Crystal, Symmetry, System, expt., Functional, Remark, Result
K₂UO₄, I4/mmm, -, volume 17.62 Å³/atom (diffraction), DFT-PBEsol, -, mean atomic volume 17.5 Å³/atom
BaHfSb₂O₈, P3̄m1, -, -, DFT-HSE06, -, average electron effective mass 0.44 m_0
NpPd₂Si₂, I4/mmm, -, -, MACE-MPA-0 (machine-learned potential), not the ground state, elastic stiffness coefficient c44 64.93 GPa; Poisson's ratio (Hill) 0.330; polycrystalline P-wave velocity 4.532 km s⁻¹; S-wave velocity of the polycrystalline material 2.283 km s⁻¹; ΘD (elastic) 295.3 K
Zr₅NbC₅, C2/m, +0.75% uniaxial strain along [001], -, PET-OMAD-S (machine-learned potential), -, mean atomic volume 13.5 Å³/atom
MoCuAl2, P4/mmm, +1.2% biaxial strain in the (100) plane, -, DFT (LDA), -, mean atomic volume 13.6 Å³/atom
B2 TiPd, Pm-3m, at 2.5 GPa, -, DFT-HSE06, -, density of states within about 0.2 eV of the Fermi energy 0.895 states/eV per atom; average vF 5.407 10⁵ m/s
NaRhAs, P2₁3, -, -, WC, -, mean atomic volume 22.2 Å³/atom
HfIrGa₅, P4/mmm, -, -, DFT-r2SCAN, -, ΔEf -0.44 eV per atom
SnSiS2Se2, C2/m, -, -, DFT (LDA), -, density of states within about 0.2 eV of the Fermi energy 0.085 states/eV per atom
SrLu₂HfO₆, R3̄, -2% biaxial strain in the (0001) plane, -, DFT-HSE06, -, calculated energy band gap 5.93 eV
Mg₅S₃Se₂, Immm, -, -, DFT (LDA), doubtful: it includes the strain energy of another functional's geometry, ΔEf -1.39 eV per atom
Ti₂Nb₃CrN₆, P3m1, -, -, OFR2, doubtful: it includes the strain energy of another functional's geometry, ΔEf -1.38 eV per atom
kagome FeGe, -, -, "FeGe (cubic B20, P213): saturation moment per atom 0.5 μB", DFT-r2SCAN, -, net magnetization 1.11 μB per atom
Hf₃V₅Zn₂, Amm2, -, -, DFT-PBEsol, -, density of states within about 0.2 eV of the Fermi energy 1.222 states/eV per atom; spin polarization around the Fermi energy -4.39 %; maximum local spin moment 0.868 μB
Ag₂B, P6₃/mmc, -, -, DFT-PBEsol, -, bulk modulus B 128 GPa
LaY₂RhPd₂Al₃, Amm2, +3% uniaxial strain along [001], -, DFT-HSE06, -, calculated energy band gap 0.00 eV
ZrSnSi₂O₈, I4̄, -1.5% biaxial strain in the (001) plane, -, DFT-HSE06, -, calculated energy band gap 4.99 eV
CoIr₅Si₃, I4̄m2, -, -, HSE12s, doubtful, mean atomic volume 14.4 Å³/atom
AlGaPbBr6, R3, -0.5% uniaxial strain along [11-20], -, r2SCAN+D3(BJ), -, unit-cell edge length a 6.850 Å; unit-cell parameter c 22.27 Å; density ρ 4.327 g/cc; mean NN distance 2.448 Å; distance from aluminum to the closest atom in its first coordination shell 2.324 Å; first-shell Al bond distance (max.) 2.435 Å
KInAs, C2/m, -, -, DFT-r2SCAN, doubtful, average electron effective mass 0.19 m_0
Mg₃Zn₃S₅Se, P1, -, -, DFT-PBEsol, -, hole conductivity effective mass (directional harmonic mean) 0.511 m_0
Fe₃Sn₂, R3̄m, -, "ordered moment 2.1 μB (single crystal, for Fe, 5 K, saturation magnetization per Fe)", DFT-r2SCAN, -, density of states within about 0.2 eV of the Fermi energy 0.488 states/eV per atom; spin polarization around the Fermi energy -19.59 %; maximum local spin moment 2.465 μB
Lu₂CN₂O₂, P3̄m1, -, -, DFT-PBEsol, -, lowest ω_opt(Γ) (< 0 if imaginary) 92.18 cm^-1
MgCdZnSnS₄, I4̄, -, -, DFT-HSE06, -, average electron effective mass 0.53 m_0